1. rock-salt CaO, pressure: 12 GPa: DFT (PBEsol) mean atomic volume 12.5 Å³ per atom [experiment: CaO (Fm-3m) at ambient pressure: volume = 13.92 Å³/atom (298 K, diffraction)]
2. LT-TiPtGe, pressure: 6 GPa: evGW0@r2SCAN calculated minimum vertical band gap 2.413 eV
3. tetragonal CdHg2ZnTe4 [No. 115], biaxially strained by +2% in the (110) plane, cell otherwise fixed: GW (G₀W₀@HSE06) calculated band gap 0.70 eV
4. NaAgCdGeSe4 [I-4], +1% uniaxial strain along [100], other dimensions held: evGW@r2SCAN calculated band gap 2.18 eV
5. tetragonal RuAl [No. 131]: r2SCAN meta-GGA mean atomic volume 14.0 Å³ per atom [experiment: RuAl (Pm-3m): volume = 13.39 Å³/atom (diffraction)]
6. Ti6AuPd [Pm-3]: PET-OMAD-S (machine-learned potential) frequency of the lowest Γ-point optical mode (negative values denote imaginary frequencies) 118.1 1/cm
7. δ-AuSn [P63/mmc], -0.5% uniaxial strain along [0001]: PET-MAD-S 1.6 (machine-learned potential) frequency of the lowest Γ-point optical mode (negative values denote imaginary frequencies) 46.99 1/cm
8. cubic NbCo4Al [No. 216], under uniaxial strain of -1.5% in the [001] direction: MACE-MPA-0 (machine-learned potential) frequency of the lowest Γ-point optical mode (negative values denote imaginary frequencies) 19.53 1/cm
9. CaAu2Si2 [Fmmm]: r2SCAN meta-GGA density of states within about 0.4 eV of the Fermi energy 0.280 states/eV per atom
10. black orthorhombic CsPbI3, biaxially strained by +1% in the (001) plane, cell otherwise fixed: r2SCAN meta-GGA frequency of the lowest Γ-point optical mode (negative values denote imaginary frequencies) 15.96 1/cm
11. Ca2SrI6 [P-62m]: WC (remark: doubtful) orientationally averaged effective hole mass (harmonic average) 2.776 m₀
12. InPbI2Br [Cm]: r2SCAN meta-GGA (remark: without LO-TO splitting) top zone-centre optical mode 133 1/cm
13. monoclinic Be2ZnCdTe4 [No. 7]: r2SCAN meta-GGA calculated minimum vertical band gap 2.348 eV
14. cubic YAlF6 [No. 225]: DFT-LDA enthalpy of formation -4.09 eV/atom
15. orthorhombic Ti3Zn2In [No. 65]: PBEsol+DMFT calculated band gap 0.00 eV
16. tetragonal K2GeMoN4 [No. 82]: r2SCAN meta-GGA mean atomic volume 16.5 Å³ per atom